Simulation summary

1. InBPSb (space group P3m1): PET-MAD-S 1.6 (machine-learned potential) (remark: without LO-TO splitting) top zone-centre optical mode 664 1/cm
2. HfSiC2 (space group P-4m2): DFT (PBEsol) (remark: without LO-TO splitting) top zone-centre optical mode 744 1/cm
3. Sc2GaN3 (space group Immm): MACE-MPA-0 (machine-learned potential) (remark: without LO-TO splitting) top zone-centre optical mode 572 1/cm
4. AlBNAs (space group R3m): DFT (PBEsol) (remark: without LO-TO splitting) top zone-centre optical mode 868 1/cm
5. TaWCo6 (space group P-6m2): DFT (PBEsol) (remark: without LO-TO splitting) top zone-centre optical mode 313 1/cm
6. beta-AgI, at 2 GPa: r2SCAN meta-GGA (remark: without LO-TO splitting) top zone-centre optical mode 132 1/cm; vs lab value: AgI (P63mc): highest zone-centre phonon 112 cm⁻¹ (nanostructure, Raman scattering)
7. FeAs2 (space group Pnnm): PET-OMAD-S (machine-learned potential) (remark: without LO-TO splitting) top zone-centre optical mode 325 1/cm
8. cubic Laves phase SrRh2: PET-OMAD-S (machine-learned potential) (remark: without LO-TO splitting) top zone-centre optical mode 234 1/cm
9. TiSiC2 (space group R3m), -1% biaxial strain in the (0001) plane: PET-MAD-S 1.6+D3(BJ) (machine-learned potential) (remark: without LO-TO splitting) top zone-centre optical mode 809 1/cm
10. ordered Hf0.5Ti0.5Ge (space group P4/mmm): DFT (PBEsol) (remark: without LO-TO splitting) top zone-centre optical mode 262 1/cm
11. rock-salt HfN (space group Fm-3m): DFT (PBEsol) (remark: without LO-TO splitting) top zone-centre optical mode 503 1/cm
12. GaAl2P2As (space group I-4m2): DFT (PBEsol) (remark: without LO-TO splitting) top zone-centre optical mode 437 1/cm
13. CsO3Br (space group R3m): DFT (PBEsol) (remark: without LO-TO splitting) top zone-centre optical mode 776 1/cm
14. B2AlP2Sb (space group P3m1): PET-OMAD-S (machine-learned potential) (remark: without LO-TO splitting) top zone-centre optical mode 706 1/cm
15. defect chalcopyrite CdGa2Te4 (space group I-4): DFT (PBEsol) (remark: without LO-TO splitting) top zone-centre optical mode 215 1/cm; vs lab value: highest zone-centre phonon 234 cm⁻¹ (Raman scattering)
16. K2PdF4 (space group P4/mmm): DFT (PBEsol) (remark: without LO-TO splitting) top zone-centre optical mode 533 1/cm